- InGaS3 (indium gallium sulfide) in #161, Si substituting for Ga (Si(Ga)), 1 in 8: DFT (PBEsol) theoretical largest energy gap near the Fermi level 0.261 eV, theoretical ε(lowest unoccupied) − ε(highest occupied) 0.000 eV; vs observed: undoped InGaS3 (P61): band gap 2.73 eV (imaging spectroscopic ellipsometry)